First-principles data

| compound | space group | system | functional | remark | result | observed |
|---|---|---|---|---|---|---|
| TaWO<sub>5</sub> | Amm2, No. 38 | +4.5% biaxial strain in the (100) plane | GGA-PBEsol | - | volume 15 Å³/atom | - |
| BaSr2Zr3O9 | P-3m1 | - | GGA-PBEsol | - | volume 14 Å³/atom | - |
| PtNiSi<sub>2</sub> | Cc, No. 9 | - | r²SCAN | - | computed E<sub>gap</sub> 0.0 eV | - |
| CSi<sub>5</sub> | Amm2, No. 38 | - | r²SCAN | - | ΔH<sub>f</sub> 0.3 eV per atom | - |
| Pt4SiGe5 | Imm2 | - | LDA | - | D(E) averaged from about 0.2 eV below to about 0.2 eV above E<sub>F</sub> 0.466 states/eV per atom | - |
| HfSnSi2O8 | I-4m2 | -2.4% biaxial strain in the (001) plane | MACE-MPA-0 (machine-learned potential) | - | volume 11 Å³/atom | - |
| delta-titanium(III) nitride | - | - | LDA | - | volume 9 Å³/atom | volume = 9.49 Å³/atom (diffraction) |
| aluminium nitride | F-43m, No. 216 | - | LDA | - | computed E<sub>gap</sub> 3.2 eV | band gap = 5.34 eV (zinc blende, indirect) |
| Sc<sub>2</sub>InGaO<sub>6</sub> | P-6m2, No. 187 | - | GGA-PBEsol | without LO-TO splitting | ω<sub>max</sub>(Γ) 703 cm⁻¹ | - |
| InGa<sub>2</sub>As<sub>3</sub> | P6<sub>3</sub>mc, No. 186 | - | SevenNet-l3i5 (machine-learned potential) | - | volume 26 Å³/atom | - |
| MgCd2 | C2/m | +2% biaxial strain in the (001) plane | GGA-PBE | - | D(E) averaged from about 0.2 eV below to about 0.2 eV above E<sub>F</sub> 0.301 states/eV per atom | - |
| Hf<sub>3</sub>V<sub>2</sub>Se<sub>8</sub>Te<sub>2</sub> | P3m1, No. 156 | - | PBE+D3(BJ) | - | ΔH<sub>f</sub> -0.9 eV per atom | - |
| CuCoAl<sub>2</sub> | P4/mmm, No. 123 | on the lattice of TiCoAl2 | GGA-PBE | - | D(E) averaged from about 0.2 eV below to about 0.2 eV above E<sub>F</sub> 0.635 states/eV per atom; mean magnitude of the group velocity on the Fermi surface 4.301 10⁵ m/s | - |
| ordered In<sub>0.25</sub>Ga<sub>0.75</sub>S | P3m1, No. 156 | - | PBE+D3(BJ) | - | electron band mass 0.18 m_e | - |
| TaSiC<sub>2</sub> | P6<sub>3</sub>mc, No. 186 | P3m1 order with 50% unlike pairs | GGA-PBE | doubtful: the average over energy may be far from the value at the Fermi level itself, and can even change the other way | D(E) averaged from about 0.4 eV below to about 0.4 eV above E<sub>F</sub> 0.362 states/eV per atom | - |
| ordered Ta<sub>0.5</sub>Nb<sub>0.5</sub>Sb | Imm2, No. 44 | - | PET-MAD-S 1.6+D3(BJ) (machine-learned potential) | - | shear modulus (VRH average) 56.07 GPa; Young's modulus (Voigt–Reuss–Hill average) 146.0 GPa; VRH Poisson's ratio 0.302; polycrystalline longitudinal sound velocity 4.390 km s⁻¹; transverse elastic wave velocity in the polycrystal 2.340 km s⁻¹; Θ<sub>D</sub> (elastic) 282.2 K | - |
| LiC | Immm, No. 71 | - | GGA-PBE | - | volume 12 Å³/atom | volume = 11.99 Å³/atom (diffraction) |
| SrPdZnGe<sub>2</sub> | I-4m2, No. 119 | -1.5% uniaxial strain along [100] | PET-OMat-S (machine-learned potential) | - | E<sub>strained</sub> − E<sub>unstrained</sub> 1.171 meV per atom; uniaxial tensile stress (negative in compression) -1.210 GPa | - |
| orthorhombic silicon(IV) sulfide | - | +2.4% biaxial strain in the (001) plane, other dimensions held | r²SCAN+D4 | - | computed E<sub>gap</sub> 3.2 eV | - |
| ordered Sc<sub>0.25</sub>Al<sub>0.75</sub>N | P3m1, No. 156 | - | GW (G0W0 from PBE) | - | computed E<sub>gap</sub> 4.5 eV | - |
| 2H-carborundum | P6<sub>3</sub>mc, No. 186 | -1% uniaxial strain along [0001] | non-SCC DFTB (tight binding) | - | E<sub>strained</sub> − E<sub>unstrained</sub> 1.738 meV per atom; uniaxial tensile stress (negative in compression) -5.389 GPa | - |
| Cs<sub>2</sub>AgYF<sub>6</sub> | Fm-3m, No. 225 | - | rev-vdW-DF2 | doubtful | hole effective mass m<sub>h</sub>* harmonically averaged over directions 2.231 m_e | - |
| vanadium(IV) sulfide | - | sheet, +1.5% uniaxial strain in its plane, at right angles to a shortest lattice vector | GGA-PBEsol | doubtful | D(E) averaged from about 0.2 eV below to about 0.2 eV above E<sub>F</sub> 0.449 states/eV per atom | - |
| yttrium monoaluminate | R32, No. 155 | - | GGA-PBE | without LO-TO splitting | ω<sub>max</sub>(Γ) 678 cm⁻¹ | - |